First-principles data

[SevenNet-0 (machine-learned potential)] MoAg [Pmma]: enthalpy of formation = 0.4 eV/atom
[LDA] VCu₃ [No. 221]: enthalpy of formation = 0.3 eV/atom
[SevenNet-l3i5 (machine-learned potential)] NiTi2Ge2 [C2/m]: atomic volume = 15 Å3/atom
[PBEsol] AgCd₂AlSe₄ [No. 121]: Debye temperature from elastic constants = 199.5 K
[r2SCAN] Ba₃In₂O₆ [No. 139]: enthalpy of formation = -2.5 eV/atom
[LDA] cinnabar-type HgSe, under 0.5 GPa pressure: atomic volume = 24 Å3/atom; vs lab value: HgSe (F-43m) at ambient pressure: volume = 28.07 Å³/atom (diffraction)
[r2SCAN] orthorhombic Bi2Se3 [Pnma]: average electron effective mass = 0.30 mₑ; vs lab value: Bi2Se3 (trigonal, R-3m): electron mass = 0.15 m_e (density-of-states)
[PBEsol+SOC] Pd6NiBi [P4/mmm]: density of states within about 0.2 eV of the Fermi energy = 1.405 states/eV per atom, largest local spin magnetic moment μ_spin = 0.668 μ_B, maximum absolute local orbital moment = 0.090 μ_B
[HLE16] KAg₃HgC₆N₆ [No. 149] (remark: doubtful): average electron effective mass = 2.66 mₑ
[r2SCAN] SrLa₂SnO₆ [No. 146], (0001) plane strained biaxially by +2%: average electron effective mass = 0.56 mₑ
[PBEsol] CsRbF4 [I41/amd]: atomic volume = 19 Å3/atom
[WC] Au6InAl [P4/mmm]: enthalpy of formation = -0.2 eV/atom
[vdW-DF2] Pt3Cu4 [R3m], +3% biaxial strain in the (10-10) plane: calculated band-gap energy = 0.0 eV
[PBEsol+DMFT] TaPd [No. 129]: largest local d moment surviving at long times in the paramagnet = 0.025 μ_B, maximum equal-time d-shell moment = 0.820 μ_B, quasiparticle mass enhancement = 1.008
[rev-vdW-DF2] TaRe₂S₄Se₂ [No. 156]: density of states within about 0.2 eV of the Fermi energy = 0.785 states/eV per atom
[PBEsol+DMFT] BaSr₂RuSb₂O₆ [No. 156], +3% biaxial strain in (0001), no Poisson relaxation: calculated band-gap energy = 0.0 eV